DFT results

HSE06 run on Ga4SnSb2S (#121) finished: calculated minimum direct energy gap = 0.75 eV
optB86b-vdW run on 1T-TiSe2 finished: net magnetic moment μ = 0.00 μB per atom
r²SCAN run on Ca5Sn3O (#140) finished: theoretical density = 3.76 g cm⁻³, energy relative to competing phases = 84 meV per atom, E_coh = 3.80 eV atom⁻¹, electronic density of states at the Fermi level N(EF) = 0.44 per eV per atom
strained cells' stresses (r2SCAN+U) run on Hg2WO4 (#15) finished: longitudinal elastic modulus (AMSET input) = 91 GPa
r2SCAN+U run on NiAsO4 (#109) finished: theoretical density = 5.85 g cm⁻³, energy relative to competing phases = 104 meV per atom
r²SCAN run on Mg4VO5 (#12) finished: volume per atom = 9.4 A^3/atom
Boltzmann equation in r2SCAN+U run on Mn5O8 (C2/m) finished: off-diagonal share of the phonon thermal conductivity at 300 K in an r2SCAN+U BTE calculation = 2.39 %, mode-averaged phonon linewidth normalized by frequency at 300 K in r2SCAN with a Hubbard U correction = 1.0 %
r²SCAN run on Ta4AlC3 (P63/mmc) finished: average interband ε2 from 800 to 2500 nm = 20.6, average 700–1350 nm optical absorption per particle volume for a small spherical nanoparticle in water = 3.7 μm² per μm³, average 400–700 nm optical absorption per particle volume for a small spherical nanoparticle in water = 10.3 μm² per μm³
Boltzmann equation in r2SCAN+rVV10 run on AgZn2InTe4 (#121) finished: proportion of κL due to wave-like phonon tunnelling at 300 K (Boltzmann equation, r2SCAN) = 2.38 %, max-to-min anisotropy ratio of the phonon thermal conductivity at 300 K from r²SCAN BTE calculations = 1.12, lowest directional κL at 300 K (r2SCAN, phonon BTE) = 3.37 W/(m K), r2SCAN Boltzmann-equation mean phonon linewidth relative to frequency at 300 K = 1.80 %, r²SCAN+rVV10 κl,avg at T = 300 K = 3.65 W/(m K)
r2SCAN+U run on alpha-Fe2O3 (remark: without LO-TO splitting) finished: highest phonon wavenumber at q = 0 (without LO–TO splitting) = 661 cm-1 [observed: highest zone-centre phonon 614 cm⁻¹ (corundum-type alpha, powder, Raman)]
r²SCAN run on Co2Al3 (#164), (0001) face finished: specific surface energy = 1.91 J/m2
r²SCAN run on Ba3Sc2O6 (#139) finished: bulk modulus = 102 GPa